TM gives Mg substituting for K in KH4F5 (space group C2/c) (1 in 4) a calculated largest energy gap near the Fermi level of 7.036 eV and a calculated HOMO-LUMO gap of 0.000 eV.
r2SCANh gives Ge substituting for Bi in Ba2LuBiO6 (space group C2/m) (1 in 4) a calculated largest energy gap near the Fermi level of 2.640 eV, a calculated HOMO-LUMO gap of 0.562 eV, a total spin magnetic moment of the cell of 1 μ_B and a maximum spin magnetic moment on a single atom of 0.226 μ_B.
r²SCAN gives niobium at the chromium position in triclinic ScAgH4Cr2O10 (space group P-1) (substitution level 1/6) a calculated largest energy gap near the Fermi level of 1.362 eV and a calculated HOMO-LUMO gap of 0.202 eV.
HSE06 gives Na substituting for Ag in chalcopyrite AgAlS2 (space group I-42d) (1 in 10) a calculated largest energy gap near the Fermi level of 3.213 eV and a calculated HOMO-LUMO gap of 3.213 eV. In experiments on undoped AgAlS2 (chalcopyrite, I-42d), the band gap is 3.13 eV.
HSE06 gives carbon at the oxygen position (next to 1 Sn) in K2NiF4-type Ba2SnO4 (C doping level: 25%) a calculated largest energy gap near the Fermi level of 1.308 eV, a calculated HOMO-LUMO gap of 1.308 eV and a total spin magnetic moment of the cell of 2 μ_B.
HSE06 gives monoclinic Sr3Cd2P4 (space group C2/m) a calculated largest energy gap near the Fermi level of 0.299 eV and a calculated HOMO-LUMO gap of 0.299 eV.
HSE06 predicts that tellurium at the sulfur position in orthorhombic LiCNS (space group Pnma) (substitution level 1/16) has a calculated largest energy gap near the Fermi level of 4.253 eV and a calculated HOMO-LUMO gap of 4.253 eV.
B3LYP gives monoclinic BaP3 (space group P2_1/c) a calculated largest energy gap near the Fermi level of 2.553 eV and a calculated HOMO-LUMO gap of 2.553 eV.
HSE06 gives rhombohedral MgMn2SnO6 (space group R3) a calculated largest energy gap near the Fermi level of 2.127 eV, a calculated HOMO-LUMO gap of 2.127 eV and a maximum spin magnetic moment on a single atom of 4.313 μ_B.
r²SCAN gives cadmium at the mercury position in rhombohedral HgZn4S4Se (space group R3m) (substitution level 1/4) a calculated largest energy gap near the Fermi level of 1.437 eV and a calculated HOMO-LUMO gap of 1.437 eV.
HSE06 predicts that antimony at the selenium position (3-fold site) in monoclinic Bi2Se3O10 (space group C2/c) (substitution level 1/6) (remark: doubtful: two programs disagree under PBEsol) has a calculated largest energy gap near the Fermi level of 2.000 eV.
vdW-DF-cx gives rhodium at the silicon position (site 2 of 2) in monoclinic SiSe2 (space group P2_1/c) (substitution level 1/8) a calculated largest energy gap near the Fermi level of 0.659 eV and a calculated HOMO-LUMO gap of 0.000 eV. Experiment gives undoped SiSe2 (phase not stated) a band gap of 2.4 eV.
DD-PBE0 gives Pt substituting for W (4-fold site) in La2W3O12 (space group C2/c) (1 in 6) a calculated largest energy gap near the Fermi level of 2.888 eV and a calculated HOMO-LUMO gap of 2.888 eV.
HSE06 gives tetragonal In3Ga2As3Sb2 (space group I-4m2) a calculated largest energy gap near the Fermi level of 0.224 eV and a calculated HOMO-LUMO gap of 0.224 eV.
HSE06 gives sulfur at the oxygen position in tetragonal GdBi2O4Cl (space group P4/mmm) (substitution level 1/16) a calculated largest energy gap near the Fermi level of 1.665 eV, a calculated HOMO-LUMO gap of 1.665 eV, a total spin magnetic moment of the cell of 28 μ_B and a maximum spin magnetic moment on a single atom of 6.842 μ_B. As measured, undoped GdBi2O4Cl (P4/mmm) has a band gap of 2.34 eV (powder, diffuse reflectance).
r²SCAN predicts that chlorine at the sulfur position (3-fold site) in monoclinic Cs2PbZn2S4 (space group C2/m) (substitution level 1/12) has a calculated largest energy gap near the Fermi level of 1.451 eV and a calculated HOMO-LUMO gap of 0.000 eV.
HSE06+D3(BJ) gives S substituting for Se (site 5 of 6) in W2Se3Te (space group P1) (1 in 12) a calculated largest energy gap near the Fermi level of 1.104 eV and a calculated HOMO-LUMO gap of 1.104 eV.
r²SCAN predicts that arsenic at the tellurium position (site 1 of 2) in rhombohedral Pb8SSe3Te4 (space group R-3m) (substitution level 1/8) has a calculated largest energy gap near the Fermi level of 0.701 eV and a calculated HOMO-LUMO gap of 0.000 eV.
DD-r2SCANH gives neutral interstitial zinc in tetragonal Mg3Cd3Zn2S8 (space group P-4) (supercell size: 32 atoms) a calculated largest energy gap near the Fermi level of 1.639 eV and a calculated HOMO-LUMO gap of 1.633 eV.
LDA predicts that monoclinic ZnAu2F8 (space group P2_1/c) has a calculated largest energy gap near the Fermi level of 1.832 eV and a calculated HOMO-LUMO gap of 1.832 eV.
PBEsol predicts that As substituting for O in rhombohedral KNbO3 (space group R3m) (1 in 21) (remark: doubtful) has a calculated largest energy gap near the Fermi level of 0.356 eV.
HSE06 predicts that trigonal InGeO3 (space group P-31m) has a calculated largest energy gap near the Fermi level of 2.732 eV and a calculated HOMO-LUMO gap of 2.732 eV.
HSEsol gives gallium at the nickel position (site 2 of 3) in rhombohedral Ba6Ni5O15 (space group R32) (substitution level 1/5) a calculated largest energy gap near the Fermi level of 1.449 eV, a calculated HOMO-LUMO gap of 0.673 eV, a total spin magnetic moment of the cell of 1 μ_B and a maximum spin magnetic moment on a single atom of 0.527 μ_B.
r2SCAN+rVV10 predicts that Tl2PbHfSe4 (space group C2/c) has a calculated largest energy gap near the Fermi level of 0.864 eV and a calculated HOMO-LUMO gap of 0.864 eV.
HSE06 predicts that bismuth at the yttrium position in rhombohedral Y3ScO6 (space group R-3) (substitution level 1/12) has a calculated largest energy gap near the Fermi level of 5.061 eV and a calculated HOMO-LUMO gap of 5.061 eV.
HSE06 gives a neutral missing zinc atom (next to 3 S and 1 Se) in orthorhombic CdZn3S3Se (space group Pma2) (supercell size: 32 atoms) (remark: doubtful: the moment doesn't fit the electron count, so bands are partly filled on this k-mesh) a calculated largest energy gap near the Fermi level of 2.178 eV, a calculated HOMO-LUMO gap of 0.000 eV, a total spin magnetic moment of the cell of 0.750 μ_B and a maximum spin magnetic moment on a single atom of 0.285 μ_B.
optB86b-vdW predicts that La substituting for Ac in AcHO2 (space group P21) (1 in 8) has a calculated largest energy gap near the Fermi level of 3.601 eV and a calculated HOMO-LUMO gap of 3.601 eV.
HSE06 predicts that Zn substituting for Ga (site 1 of 3) in Ga3Al5P7As (space group R3m) (1 in 9) (remark: doubtful: the k-mesh, or the interpolation on it, may be too coarse) has a calculated largest energy gap near the Fermi level of 2.030 eV.
r2SCAN+rVV10 predicts that tin at the phosphorus position (4-fold site) in triclinic Sr2Zn2P3 (space group P-1) (substitution level 1/12) has a calculated largest energy gap near the Fermi level of 0.331 eV and a calculated HOMO-LUMO gap of 0.000 eV.
DSH gives a neutral missing bromine atom in trigonal YInSnBr6 (space group P312) (supercell size: 27 atoms) (remark: doubtful) a calculated largest energy gap near the Fermi level of 2.446 eV.
PBEsol gives indium at the magnesium position in cubic MgO2 (In doping level: 25%) (remark: doubtful) a calculated largest energy gap near the Fermi level of 1.330 eV. In experiments on MgO2 (Pa-3), the optical gap is 4.41 eV (nanostructure, UV-Vis absorption).
r2SCAN+rVV10 gives palladium at the cadmium position in zinc-blende CdS (space group F-43m) (substitution level 1/16) a calculated largest energy gap near the Fermi level of 0.585 eV and a calculated HOMO-LUMO gap of 0.000 eV. When undoped CdS (sphalerite, F-43m) is measured, the band gap is 2.42 eV (298 K).